Computed values

HSE06+D3(BJ) run on C4H12AgN2O6 (space group C2/c) finished: calculated band gap = 0.00 eV
HSE06 run on Ba2MgMoO6 (space group P4/mmm), P4/mmm-type order, 67% pairs of dissimilar atoms finished: calculated band gap = 1.93 eV; vs expt.: Ba2MgMoO6 (Fm-3m): band gap = 2.7 eV (powder, diffuse reflectance)
HSE06 run on CdC2N2S2 (space group C2/c), keeping the CaC2N2S2 lattice finished: calculated band gap = 2.71 eV
LDA run on CaAsP2 (space group P-1) finished: calculated band gap = 0.33 eV
HSE06 run on TaW5Mo (space group Fmm2), under biaxial strain of -1.5% in the (001) plane finished: calculated band gap = 0.00 eV
HSE06 run on Sr2LuInTe4 (space group P2/m) finished: calculated band gap = 0.39 eV
OFR2 run on TlInTe (space group C2/m), keeping the TlInSe lattice finished: calculated band gap = 0.00 eV
optPBE-vdW run on Ge3As2Sb (space group C2/m), under biaxial strain of -1.5% in the (001) plane finished: calculated band gap = 0.00 eV
WC run on Ca3Ag3BiP2 (space group P-6) finished: calculated band gap = 0.00 eV
rev-vdW-DF2 run on ordered TaReS3Te0.5Se0.5 (space group Cm) finished: calculated band gap = 0.00 eV
AM05 run on W6IrRh (space group Pm-3) finished: calculated band gap = 0.00 eV
HSE06@PBE run on Tl3SeO4F (space group I4/mcm) finished: calculated band gap = 4.09 eV
SG4 run on BaCa2Zn2MgCd (space group R3m) finished: calculated band gap = 0.00 eV
r2SCAN run on La5As4P (space group I4/mmm) (remark: doubtful: the gap is so narrow that the bands may be crossed or inverted) finished: calculated band gap = 0.06 eV
HSE06 run on Cu5CoPd3Pt (space group Pmm2) finished: calculated band gap = 0.00 eV
r2SCAN run on Ba2NiPtRu2Ge4 (space group P-4m2), ε_biax = +2.25% in the (001) plane, all other strains zero finished: calculated band gap = 0.00 eV
HSE06 run on BaMg2La (space group Fm-3m), on the lattice of CaMg2La finished: calculated band gap = 0.00 eV
sX-LDA run on KVS2O8 (space group C2/m) finished: calculated band gap = 3.77 eV
HSE06+D3 run on C10H4F2O2S (space group Pnma) finished: calculated band gap = 4.51 eV
LDA run on Ir2AgCu4 (space group R3m) finished: calculated band gap = 0.00 eV
HSE06 run on Co4Au5In (space group P4/mmm), keeping the Co4Pt5In lattice (remark: doubtful: it relaxed to a cell whose proportions differ from the given one's by over 8%) finished: calculated band gap = 0.00 eV
LDA run on SnPtS3Te (space group P3m1) finished: calculated band gap = 0.00 eV
rev-vdW-DF2 run on Pt3Cu5 (space group P4mm) finished: calculated band gap = 0.00 eV
evGW@r2SCAN run on C12H24N2Te2 (space group P-1) finished: calculated band gap = 3.70 eV